monoclinic Sc3Ga2AlN6 (space group Cm, monoclinic), at 12 GPa / PET-OMat-S (machine-learned potential) / atomic volume: 12 Å^3/atom
Ga5AlBi6 (space group Cm) / PET-OMat-S (machine-learned potential) / atomic volume: 34 Å^3/atom
trigonal HfSnS4 (space group P-3m1, trigonal) / PBE+D3(BJ) / atomic volume: 22 Å^3/atom
rock-salt TiN (space group Fm-3m, cubic) / optB88-vdW / atomic volume: 10 Å^3/atom [experimental value: volume 9.51 Å³/atom (diffraction)]
rhombohedral RuCo2NiSi8 (space group R3m, rhombohedral) / PET-OMat-S (machine-learned potential) / atomic volume: 14 Å^3/atom
cubic AuAgZn2 (space group Fm-3m, cubic), +0.8% biaxial strain in the (001) plane / GGA-PBE / atomic volume: 16 Å^3/atom [experimental value: unstrained AuAgZn2 (Fm-3m): volume 15.60 Å³/atom (diffraction)]
monoclinic ordered CuCd0.5Zn0.5O2 (space group Pm, monoclinic) / SevenNet-l3i5 (machine-learned potential) / atomic volume: 13 Å^3/atom
cubic MgPb2TeO6, -0.5% biaxial strain in the (001) plane / GGA-PBE / atomic volume: 13 Å^3/atom [experimental value: unstrained MgPb2TeO6 (Fm-3m): volume 12.79 Å³/atom (diffraction)]
B33 CuZr / EAM (force field) (remark: doubtful: it relaxed to a cell whose proportions differ from the given one's by over 8%) / atomic volume: 16 Å^3/atom
cubic Sb (space group Pm-3m, cubic) / GGA-PBE / atomic volume: 30 Å^3/atom [experimental value: volume 31.55 Å³/atom (diffraction)]
SrTiO3 (space group R3m), +0.75% biaxial strain in the (11-20) plane / rigid-ion Morse (force field) (remark: doubtful) / atomic volume: 12 Å^3/atom [experimental value: unstrained SrTiO3 (Pm-3m): volume 11.91 Å³/atom (diffraction)]
tetragonal HfZr2O6 (space group I4/mmm, tetragonal), at 6 GPa / GGA-PBE / atomic volume: 11 Å^3/atom
KBiHf2O6 (space group Amm2) / SevenNet-0 (machine-learned potential) / atomic volume: 14 Å^3/atom
NaLiGe2 (space group Imm2) / GGA-PBEsol / atomic volume: 26 Å^3/atom
trigonal ordered GaAs0.5Sb0.5 (space group P3m1, trigonal) / SevenNet-l3i5 (machine-learned potential) / atomic volume: 27 Å^3/atom
cubic CuS2 (space group Pa-3, cubic), started as Pbca / PBE+D3(BJ) / atomic volume: 16 Å^3/atom [experimental value: volume 16.17 Å³/atom (diffraction)]